When a neutral Nb-on-Se antisite in a sheet of NbSe2 (36-atom cell) is calculated with DFT (PBE) (remark: doubtful), the workfunction is 5.0 eV.
When a nanosheet of trigonal triniobium octachloride (Nb3Cl8) (space group P-3m1, trigonal) (layer count 1) is calculated with PBE+D3(BJ), the workfunction is 4.6 eV.
We ran DFT-LDA on a nanosheet of hexagonal tantalum(IV) selenide (TaSe2) (space group P63/mmc, hexagonal) (layer count 2) and found that its workfunction is 5.7 eV. Experimentally, TaSe2 (P63/mmc) has a work function of 5.5 eV (film, 4 layers, in-situ ultraviolet photoemission).
We ran r2SCAN meta-GGA on a (0001)-oriented rhombohedral ordered W0.75Mo0.25 surface (space group R-3m, rhombohedral) (4.6 Å thick film) and found that its workfunction is 4.0 eV.
When a (10-10) slab of rhombohedral cobalt monoaluminide (CoAl) (space group R-3m, rhombohedral) (6.2 Å thick film) is calculated with DFT (PBE), the workfunction is 4.3 eV.
When the (10-10) surface of WN (space group P63mc) (5.0 Å film) is calculated with DFT (PBEsol), the workfunction is 5.0 eV. When WN (phase not stated) is measured, the work function is 5 eV.
We ran vdW-DF on a (110)-oriented B2 cobalt monosilicide surface (7.8 Å thick film) and found that its workfunction is 4.8 eV. As measured, CoSi (P213) has a work function of 4.87 eV (polycrystal).
We ran DFT (PBE) on the (110) surface of L10 NiMn (space group P4/mmm) (8.2 Å film) and found that its workfunction is 4.5 eV.
When a (11-20)-oriented rhombohedral RuCoAl4 surface (space group R-3m, rhombohedral) (8.1 Å thick film) is calculated with DFT (PBE), the workfunction is 4.4 eV.
When a (0001)-oriented film of Zr3CN (~10 Å thick, outermost C replaced by O) is calculated with DFT (PBE), the workfunction is 4.1 eV.
We ran DFT (PBE) on a (110) film of CuZn (about 8 Å thick, with Ag for the outermost Cu) and found that its workfunction is 4.4 eV.
When a (11-20)-oriented hexagonal ordered Hf0.5Ti0.5N surface (space group P-6m2, hexagonal) (4.6 Å thick film) is calculated with DFT (PBEsol), the workfunction is 3.2 eV.